Computed values

orthorhombic V3Ru intermetallic in Cmcm, No. 63, (001)-oriented surface, 10.4 Å thick film by r2SCAN+SOC → electronic DOS in a window of about ±0.2 eV centered on the Fermi energy 0.902 states/eV per atom
tetragonal Zr2CrZn intermetallic in P4/mmm, No. 123, (110)-oriented surface, 6.9 Å thick film by HSE06 → electronic DOS in a window of about ±0.2 eV centered on the Fermi energy 0.411 states/eV per atom, spin polarization P close to the Fermi level -42.29 %, max. atomic spin moment m_s 3.741 μB
hexagonal Sc3Rh2PdGa3 intermetallic in P-62m, No. 189, (10-10)-oriented surface, 6.2 Å thick film by r2SCAN+SOC (remark: doubtful) → electronic DOS in a window of about ±0.2 eV centered on the Fermi energy 0.649 states/eV per atom
Cu2InSn in Pmmn, (100) surface, 8.2 Å film by r²SCAN (remark: doubtful) → electronic DOS in a window of about ±0.2 eV centered on the Fermi energy 0.436 states/eV per atom
rhombohedral strontium nickel silicide (SrNiSi2) in R3m, No. 160, (11-20)-oriented surface, 9.7 Å thick film by r²SCAN (remark: doubtful) → electronic DOS in a window of about ±0.2 eV centered on the Fermi energy 0.466 states/eV per atom
rhombohedral YNi2Cu intermetallic in R-3m, No. 166, (11-20)-oriented surface, 6.1 Å thick film by PBEsol → electronic DOS in a window of about ±0.2 eV centered on the Fermi energy 0.761 states/eV per atom
IrSn2 in Fm-3m, (311) surface, 9.6 Å film by PBEsol → electronic DOS in a window of about ±0.2 eV centered on the Fermi energy 0.614 states/eV per atom
orthorhombic Co3Ni intermetallic in Pmmn, No. 59, (100)-oriented surface, 4.0 Å thick film by HSE12s (remark: doubtful: the cells may be in different spin or electronic states, so their differences needn't come from the stated change) → electronic DOS in a window of about ±0.2 eV centered on the Fermi energy 0.274 states/eV per atom, spin polarization P close to the Fermi level 2.42 %, max. atomic spin moment m_s 2.296 μB
MnP-type VS, (110)-oriented surface, 6.9 Å thick film by PBEsol → electronic DOS in a window of about ±0.2 eV centered on the Fermi energy 1.036 states/eV per atom
rhombohedral lanthanum iridium arsenide (LaIrAs2) in R-3m, No. 166, (11-20)-oriented surface, 4.1 Å thick film by r2SCAN+SOC → electronic DOS in a window of about ±0.2 eV centered on the Fermi energy 0.745 states/eV per atom
tetragonal Nb4Ru5Zn intermetallic in P4/mmm, No. 123 by vdW-DF2 → electronic DOS in a window of about ±0.2 eV centered on the Fermi energy 1.055 states/eV per atom
orthorhombic ZrAgAl intermetallic in Cmcm, No. 63, (010)-oriented surface, 8.0 Å thick film by PBEsol → electronic DOS in a window of about ±0.2 eV centered on the Fermi energy 0.576 states/eV per atom
cubic magnesium rhodium carbide (Mg2Rh6C) in Fm-3m, No. 225, (111)-oriented surface, 9.0 Å thick film by HSE06 → electronic DOS in a window of about ±0.2 eV centered on the Fermi energy 0.449 states/eV per atom
hexagonal Mg3Y3Cu2Ga intermetallic in P-62m, No. 189, (10-10)-oriented surface, 19.3 Å thick film by r²SCAN → electronic DOS in a window of about ±0.2 eV centered on the Fermi energy 0.658 states/eV per atom
strontium indium phosphide (SrInP), (100)-cut slab, thickness: approx. 7 Å, indexing: ordered cell, substitution: Ca for outermost Sr by BEEF-vdW (remark: doubtful) → electronic DOS in a window of about ±0.2 eV centered on the Fermi energy 0.345 states/eV per atom
tetragonal lanthanum rhodium germanide (LaRhGe) in I41md, No. 109, (100)-oriented surface, 8.7 Å thick film by r²SCAN → electronic DOS in a window of about ±0.2 eV centered on the Fermi energy 0.621 states/eV per atom
hexagonal Mg2RuGa intermetallic in P63/mmc, No. 194 by r²SCAN → electronic DOS in a window of about ±0.2 eV centered on the Fermi energy 0.500 states/eV per atom
IrIn in C2/m, (010) surface, 4.4 Å film by PBEsol → electronic DOS in a window of about ±0.2 eV centered on the Fermi energy 0.855 states/eV per atom
Mo6Cr7 in R-3m, (10-11) surface, 4.1 Å film by mBEEF (remark: doubtful) → electronic DOS in a window of about ±0.2 eV centered on the Fermi energy 1.203 states/eV per atom, spin polarization P close to the Fermi level 17.40 %, max. atomic spin moment m_s 3.379 μB
HfTaS2Se2 in C2/m, sheet, 2 layers by r2SCAN+D3(BJ) → electronic DOS in a window of about ±0.2 eV centered on the Fermi energy 0.387 states/eV per atom
φ-In2Ag by vdW-DF-cx → electronic DOS in a window of about ±0.2 eV centered on the Fermi energy 0.403 states/eV per atom
BaRhCu2 intermetallic, (11-20)-cut slab, thickness: approx. 8 Å, indexing: ordered cell, substitution: Ag for outermost Cu by HSE06 → electronic DOS in a window of about ±0.2 eV centered on the Fermi energy 0.418 states/eV per atom
orthorhombic Pt6Ni5Zn intermetallic in Immm, No. 71, (001)-oriented surface, 17.2 Å thick film by r²SCAN → electronic DOS in a window of about ±0.2 eV centered on the Fermi energy 0.911 states/eV per atom, spin polarization P close to the Fermi level -64.66 %, max. atomic spin moment m_s 1.096 μB
monoclinic tantalum molybdenum sulfide (Ta2Mo3S10) in Cm, No. 8, nanosheet, number of layers: 1 by r2SCAN+SOC → electronic DOS in a window of about ±0.2 eV centered on the Fermi energy 0.302 states/eV per atom
hexagonal tungsten molybdenum chromium nitride (WMo2CrN4) in P-6m2, No. 187, (11-20)-oriented surface, 5.6 Å thick film by HSE03+SOC (remark: doubtful) → electronic DOS in a window of about ±0.2 eV centered on the Fermi energy 0.387 states/eV per atom
tetragonal La2Pd2Sn intermetallic in P4/mbm, No. 127, (100)-oriented surface, 7.8 Å thick film by HSE06 → electronic DOS in a window of about ±0.2 eV centered on the Fermi energy 0.502 states/eV per atom
tetragonal strontium gold copper silicide (SrAuCuSi2) in I-4m2, No. 119, (100)-oriented surface, 8.5 Å thick film by LDA → electronic DOS in a window of about ±0.2 eV centered on the Fermi energy 0.381 states/eV per atom
tetragonal iron aluminum boride (Fe2AlB2) in P4/mbm, No. 127 by HISS → electronic DOS in a window of about ±0.2 eV centered on the Fermi energy 0.120 states/eV per atom, spin polarization P close to the Fermi level 9.72 %, max. atomic spin moment m_s 1.905 μB; vs measured: Fe2AlB2 (Cmmm): ordered moment 1.19 μB (powder, for Fe, 2 K, saturation magnetization per Fe atom)
Ru3PtGeSi3 in P4mm, (110) surface, 4.2 Å film by HSE06 (remark: doubtful) → electronic DOS in a window of about ±0.2 eV centered on the Fermi energy 0.365 states/eV per atom
hexagonal magnesium indium nitride (Mg2InN) in P63/mmc, No. 194, (11-20)-oriented surface, 8.0 Å thick film by r²SCAN (remark: doubtful) → electronic DOS in a window of about ±0.2 eV centered on the Fermi energy 0.255 states/eV per atom
ScCoPtGa in F-43m, (110) surface, 6.5 Å film by r²SCAN → electronic DOS in a window of about ±0.2 eV centered on the Fermi energy 0.504 states/eV per atom, spin polarization P close to the Fermi level -6.36 %, max. atomic spin moment m_s 1.535 μB
HfZrTa2Si2, (100) film, about 8 Å thick, with V for the outermost Ta by vdW-DF-cx → electronic DOS in a window of about ±0.2 eV centered on the Fermi energy 1.099 states/eV per atom